{"formula": "trigonal ZnAl2SnO6", "sg": "No. 164", "xc": "MACE-MPA-0+D3(BJ) (machine-learned potential)", "elastic constant C44 [GPa]": 51.85}
{"formula": "trigonal ordered CdS0.75Se0.25", "sg": "No. 156", "case": "-1.5% biaxial strain in the (0001) plane, other dimensions held", "xc": "GLLB-SC", "hole effective mass (harmonic mean over directions) [m_e]": 0.428}
{"formula": "KCdWNbO6", "sg": "F-43m", "xc": "PET-OMat-S (machine-learned potential)", "remark": "without LO-TO splitting", "highest phonon wavenumber at q = 0 (without LO–TO splitting) [cm⁻¹]": 753}
{"formula": "trigonal Fe3RuPtNi", "sg": "No. 156", "xc": "MACE-MPA-0 (machine-learned potential)", "remark": "not the ground state", "elastic constant C44 [GPa]": 39.37, "Voigt-Reuss-Hill Poisson ratio ν_VRH": 0.375, "longitudinal wave speed cL in a polycrystal [km/s]": 4.869, "S-wave velocity of the polycrystalline material [km/s]": 2.175, "Debye temperature derived from elastic moduli [K]": 310.8}
{"formula": "orthorhombic Ba3ZrSn2O9", "sg": "No. 25", "case": "on the lattice of Ba3ZrTi2O9", "xc": "PBEsol", "computed energy gap [eV]": 2.35}
{"formula": "GeTe", "sg": "P63/mmc", "xc": "rev-vdW-DF2", "remark": "doubtful", "density of states within about 0.2 eV of the Fermi energy [states/eV per atom]": 0.113}
{"formula": "Cd4HgTe5", "sg": "Imm2", "case": "+0.5% uniaxial strain along [100]", "xc": "r2SCAN", "average volume per atom [Å³ per atom]": 35.4}
{"formula": "ordered In0.5Ga0.5Se", "case": "two-dimensional crystal, +0.8% uniaxial strain in its plane, at right angles to a shortest lattice vector", "xc": "PET-OMat-S (machine-learned potential)", "remark": "without LO-TO splitting", "highest phonon wavenumber at q = 0 (without LO–TO splitting) [cm⁻¹]": 252}
{"formula": "monoclinic Ge2Sb2S5", "sg": "No. 8", "xc": "PET-OMat-S (machine-learned potential)", "heat of formation [eV/atom]": -0.21}
{"formula": "monoclinic GaAl5P6", "sg": "No. 6", "xc": "PET-MAD-S 1.6+D3(BJ) (machine-learned potential)", "heat of formation [eV/atom]": -0.69}
{"formula": "NaCl-type cadmium selenide", "case": "started as Pnma", "xc": "PBE+D3(BJ)", "Voigt-Reuss-Hill Poisson ratio ν_VRH": 0.304, "observed": "CdSe (P63mc): Poisson's ratio 0.37"}
{"formula": "orthorhombic barium indate", "xc": "HSE06", "computed lowest direct bandgap [eV]": 2.103, "observed": "optical gap 2.94 eV (at an unstated temperature, by diffuse reflectance spectroscopy, on a polycrystal)"}
{"formula": "AuCuSn2", "sg": "P-3m1", "xc": "LDA", "average volume per atom [Å³ per atom]": 19.7}
{"formula": "cubic LaIn3", "sg": "No. 221", "xc": "MACE-MPA-0 (machine-learned potential)", "Hill shear modulus [GPa]": 30.70, "polycrystalline Young's modulus (Hill) [GPa]": 75.96, "elastic constant C11 [GPa]": 80.01, "elastic constant C12 [GPa]": 32.20, "elastic constant C44 [GPa]": 36.30, "Voigt-Reuss-Hill Poisson ratio ν_VRH": 0.237}
{"formula": "Ga3AsSb2", "sg": "I-4m2", "case": "+2.4% uniaxial strain along [001]", "xc": "r2SCAN", "computed energy gap [eV]": 0.16}
{"formula": "orthorhombic ScPb2NbO6", "sg": "No. 25", "case": "+1.6% uniaxial strain along [010], other dimensions held", "xc": "HSE03", "remark": "doubtful: the step to a band edge, which was taken from another method's bands, may not hold here", "computed energy gap [eV]": 3.28, "observed": "unstrained ScPb2NbO6 (alloy, Pm-3m): band gap 3.2 eV (optical absorption edge)"}
{"formula": "cubic zirconium carbide", "case": "+4.5% uniaxial strain along [001]", "xc": "LDA", "computed energy gap [eV]": 0.00}
{"formula": "boron phosphide", "case": "two-dimensional crystal", "xc": "r2SCAN", "remark": "without LO-TO splitting", "highest phonon wavenumber at q = 0 (without LO–TO splitting) [cm⁻¹]": 978}
{"formula": "monoclinic Cd3S2Se", "sg": "No. 10", "xc": "PBEsol", "cell length a [Å]": 6.726, "lattice constant b [Å]": 3.873, "unit-cell edge length c [Å]": 9.510, "ρ [g cm⁻³]": 6.439, "⟨dNN⟩ [Å]": 2.717, "angle β between the conventional lattice vectors a and c [°]": 90.00}
{"formula": "rhombohedral PbSnTe2", "sg": "No. 166", "xc": "PBEsol", "elastic constant C33 [GPa]": 67.91, "elastic constant C44 [GPa]": 48.19}
{"formula": "orthorhombic MgZrTiO5", "sg": "No. 38", "case": "+1.5% shear strain between [100] and [010]", "xc": "HSE06", "computed energy gap [eV]": 4.73}
{"formula": "trigonal K3Na11Co2O9", "sg": "No. 143", "xc": "PBE+U", "maximum atom-resolved spin moment [μ_B]": 2.650}
{"formula": "orthorhombic tantalum pentoxide", "sg": "No. 65", "case": "-1.6% uniaxial strain along [001]", "xc": "PBE", "frequency of the lowest Γ-point optical mode (negative values denote imaginary frequencies) [cm⁻¹]": -106.8, "mean high-frequency relative permittivity": 5.362, "observed": "unstrained Ta2O5 (phase not stated): electronic permittivity 4.8"}
{"formula": "tetragonal ordered Hf0.25Zr0.5Ti0.25O2", "sg": "No. 82", "xc": "PBE", "average volume per atom [Å³ per atom]": 11.2}